DFT results

ordered Sr0.5Ca0.5Si2 (space group P-3m1)
functional: r²SCAN
crystal density: 2.96 g/cm^3
energy relative to the most stable decomposition products: 16 meV/atom
cohesive energy (E_coh): 4.17 eV/atom
DOS at the Fermi level: 0.16 per eV per atom

Ca2BiO2(AsO4) (space group Cmc21)
functional: r²SCAN
magnetic moment per atom: 0.00 Bohr magnetons per atom

ZnAgLaAs2 (space group P2/m)
functional: HISS
computed bandgap energy Eg from HISS: 0.75 eV
computed smallest vertical gap relative to the band gap Eg, both from HISS: 0.22 eV

laitakarite (Bi4Se2S), gap: HSE06
functional: Meep, on r²SCAN+D4
mask ΔBF between two pitches: 17.7 nm
image contrast of the mask's dense lines: 94.9 %

kesterite SnMgCu2Se4
functional: HSE06
computed lowest direct bandgap: 1.10 eV
crystal density: 5.01 g/cm^3
energy relative to the most stable decomposition products: -2 meV/atom
experiment: SnMgCu2Se4 (tetragonal, I-42m): density = 5.188 g/cm³ (polycrystal, directly measured)

Rh2La2Ge (space group C2/c)
functional: r²SCAN
crystal density: 8.45 g/cm^3
energy relative to the most stable decomposition products: 40 meV/atom
cohesive energy (E_coh): 5.41 eV/atom
DOS at the Fermi level: 0.68 per eV per atom

Zn2MgO3 (space group Cmc21)
functional: AMSET without the carriers' screening of phonons (r²SCAN's bands fitted to HSE06's, with spin-orbit coupling)
fraction of hole scattering due to polar phonons in the pure crystal at 900 K: 91 %
ratio of the maximum p-type power factor along the best axis to the worst-axis power factor at the same carrier concentration (AMSET, 900 K): 1.7
doping-optimised p-type AMSET power factor along the most favourable axis at 900 K: 6.7 μW/(cm K²)
hole conductivity σp from AMSET (10¹⁹ holes/cm³, 900 K): 1 S/cm
μp from AMSET at 900 K and 10¹⁹ holes/cm³: 1 cm² V⁻¹ s⁻¹

Ag2HgGeTe2S2 (space group C2)
functional: HSE06+D3
mean atomic volume: 25.7 Å³ per atom

SnRb8O6 (space group P63cm)
functional: r²SCAN
shear modulus μ: 10 GPa
Young's modulus E: 28 GPa

Zr8ON4 (space group P-4m2), spin-orbit: if heavy
functional: r²SCAN
electrical resistivity of a square nanowire 8 nm wide at 300 K (r2SCAN, with any SOC correction): 71.5 μΩ cm

Co2FeO4 (space group Imma), temperature: 300, grain: 50, mass of: O, mass: 51.0
functional: Boltzmann equation in r²SCAN+U, with O's mass set to 51
remark: without scattering by spins
average lattice thermal conductivity at 300 K (BTE, r2SCAN+U) with the atomic mass of one element changed: 20.08 W m-1 K-1
largest eigenvalue of the κl tensor at 300 K (Peierls–Boltzmann equation, r2SCAN+U, mass of one species rescaled): 21.02 W m-1 K-1
r2SCAN+U BTE phonon thermal conductivity κph in the direction of poorest heat conduction at 300 K, with one element's atomic mass changed: 18.86 W m-1 K-1
r²SCAN+U Boltzmann-transport phonon thermal conductivity anisotropy factor (maximum/minimum) at 300 K with one element's atomic mass altered: 1.11
directionally averaged lattice thermal conductivity of the isotopically pure crystal at 300 K from the Boltzmann transport equation using r²SCAN+U, with an altered atomic mass for one element: 20.12 W m-1 K-1
κL along a at 300 K (r2SCAN+U BTE, one element's mass changed): 21.02 W m-1 K-1

PtLa3Si2 (space group Pnma)
functional: PBEsol with the coupling to phonons
electronic specific heat coefficient γ: 13.71 mJ/(mol K²)

TaScCa2O6 (space group P21/c)
functional: r²SCANh
remark: without LO-TO splitting
top zone-centre optical mode: 826 cm⁻¹

Cu2CdSiSe4 (space group I-42m), temperature: 300, bands: hse06, carriers: holes, doping: 19
functional: perturbation theory (r²SCAN)
electronic dielectric constant supplied to AMSET: 8.5

B3 BeS
functional: r²SCAN
formation energy from the elements: -1.23 eV/atom
experiment: formation enthalpy = -234.3 kJ/mol (298 K)

Ba2YGaTe5 (space group Cmc21), start: r²SCAN
functional: GW (G0W0 from r²SCAN)
computed band gap Eg: 1.48 eV
experiment: band gap = 1.08 eV (powder, diffuse reflectance)

Co2La2Cl (space group P-6m2)
functional: r²SCAN
plasma frequency anisotropy ωp,mid/ωp,max along the principal axes: 1
solar absorptance of a flat surface: 54 %
visible light transmittance of a film 200 nm thick: 0.00 %
Q_LSP (−ε′/ε″) at 555 nm: 0.00
optical reflectivity at a wavelength of 555 nm: 48 %
reflectance difference between polarizations at 555 nm: 24 points

Cu5O2(AsO4)2 (space group P-1)
functional: r²SCAN+U
bulk modulus B0: 68 GPa

Nb2CaO6 (space group P21/c)
functional: r²SCAN
crystal density: 4.78 g/cm^3
energy relative to the most stable decomposition products: -31 meV/atom
cohesive energy (E_coh): 6.68 eV/atom
experiment: Nb2CaO6 (Pbcn): density = 4.72 g/cm³

Ga3Ti5B (space group P63/mcm)
functional: r²SCAN
spin polarization of the current (negative for minority spin): 0.00 %
minimum plasma frequency over all directions: 1.43 eV
maximum plasma frequency over all directions: 2.50 eV
ρλ product: 30.7 10⁻¹⁶ Ω m²
resistivity times electron mean free path along the axis where the product is smallest: 18.5 10⁻¹⁶ Ω m²
highest ρλ among the transport axes: 45.9 10⁻¹⁶ Ω m²

ZnBe2Se3 (space group Cc)
functional: r²SCAN+rVV10
magnetic moment per atom: 0.00 Bohr magnetons per atom

In7Ni2La3 (space group Cmmm)
functional: linear response in r²SCAN
electron-phonon coupling parameter λel-ph: 0.62

Mg2NiTa2O8 (space group C2/m), (20-1) surface
functional: r²SCAN
remark: may be polar
γ_surf: 1.13 J/m2

Sb4As3 (space group R-3m)
functional: r²SCAN+D4
computed band gap Eg: 0.00 eV

sodalite-type Al6Ca4O12Te
functional: r²SCAN
optical dielectric constant calculated with r2SCAN: 2.88

Fe4Ho3Ge4 (space group Immm)
functional: r²SCAN
solar absorptance of a flat surface: 49 %
visible light transmittance of a film 200 nm thick: 0.00 %
Q_LSP (−ε′/ε″) at 555 nm: 0.00
optical reflectivity at a wavelength of 555 nm: 50 %

CdNa8 (space group I4/mmm), (301) face
functional: r²SCAN+rVV10
electron work function: 2.97 eV

ZrSi2-type HfGe2
functional: the Boltzmann equation for a metal (r²SCAN, scaled by Ziman's formula, with PBEsol's spin-orbit correction)
ρph(77 K) from Ziman's formula (r2SCAN, with any SOC correction): 4.56 μΩ cm

zinc-blende MgSe (space group F-43m)
functional: r²SCAN
max. principal κL (300 K, BTE, r2SCAN): 26.86 W m-1 K-1

Hf4GaC3 (space group P63/mmc)
functional: r²SCAN
bulk modulus B0: 184 GPa

Gd5Te7 (space group C2/m), (20-3) face
functional: r²SCAN
γ_surf: 0.49 J/m2

Pr6Ni2N (space group P21/c)
functional: r²SCAN
electrical resistivity of a square nanowire 8 nm wide at 300 K (r2SCAN, with any SOC correction): 246.2 μΩ cm
τ_Drude (300 K, r2SCAN, SOC-corrected where applicable): 6.4 fs
ρph(77 K) from Ziman's formula (r2SCAN, with any SOC correction): 53.16 μΩ cm
Drude plasma frequency from r2SCAN, SOC-corrected where applicable: 1.75 eV
phonon-limited TCR at 300 K: 0.345 % per K
ratio of worst-direction to best-direction resistivity in r2SCAN, after any SOC correction: 1.49